Li2AuSCl (Pnma) by r²SCAN → E_form -1.3 eV atom⁻¹
Mg5Ag (I4/mcm, no. 140) by r²SCAN → E_form 0.0 eV atom⁻¹
KCaMnO4 (Fdd2, no. 43) by r²SCAN → E_form -2.3 eV atom⁻¹
Cs2LiWCl6 (Fm-3m, no. 225) by r²SCAN+rVV10 → E_form -1.8 eV atom⁻¹
AgMnSi2O6 (C2/c, no. 15) by r²SCAN → E_form -2.3 eV atom⁻¹
Ag2Fe3O2F7 (Ima2, no. 46) by r²SCAN+U → E_form -2.0 eV atom⁻¹
Rb2KFeF5 (P-421m, no. 113) by r²SCAN+U → E_form -2.8 eV atom⁻¹
double perovskite Sr2CaReO6 by r²SCAN → E_form -2.8 eV atom⁻¹
SrAg4Sb2 (R-3m) by r²SCAN+rVV10 → E_form -0.4 eV atom⁻¹
Sr2RhGa3 (P6/mmm, no. 191) by r²SCAN → E_form -0.5 eV atom⁻¹
GdCu2I5 (I4/m, no. 87) by r²SCAN → E_form -0.8 eV atom⁻¹
YbOCl (R-3m) by r²SCAN → E_form -3.1 eV atom⁻¹; vs experiment: formation enthalpy = -954.6 kJ/mol, or -3.298 eV/atom (powder, 298 K, oxide melt drop solution calorimetry)
BaAl(BO3)F2 (P-62c, no. 190) by r²SCAN → E_form -3.5 eV atom⁻¹
KMnP (P4/nmm, no. 129) by PBE → E_form -0.5 eV atom⁻¹
Li3Sc3Pt2Sn3 (Imm2, no. 44) by r²SCAN → E_form -0.8 eV atom⁻¹
LaCrO3 (R-3, no. 148) by PBE → E_form -2.5 eV atom⁻¹; vs experiment: LaCrO3 (Pnma): formation enthalpy = -1536 kJ/mol (298.15 K, from solid-state cell emf measured at 875-1175 K)
K2MgNiF6 (P4/mmm, no. 123) by r²SCAN+U → E_form -3.1 eV atom⁻¹
Lu2TiO5 (P21/m, no. 11) by PBE → E_form -3.4 eV atom⁻¹
LuSF (P4/nmm, no. 129) by PBE → E_form -2.9 eV atom⁻¹
U5O13 (P2/m, no. 10) by r²SCAN+rVV10 → E_form -3.4 eV atom⁻¹
CaCu5-type YCu5 by r²SCAN → E_form -0.2 eV atom⁻¹
LiCa2FeN2 (P42/mcm, no. 132) by HSE06 → E_form -0.7 eV atom⁻¹
A-type Eu2O3 by r²SCAN → E_form -3.1 eV atom⁻¹; vs experiment: Eu2O3 (Ia-3): formation enthalpy = -1651.4 kJ/mol (298 K)
KCu3Te2 (R-3m, no. 166), without spin polarization by HSE06+D3 → E_form -0.4 eV atom⁻¹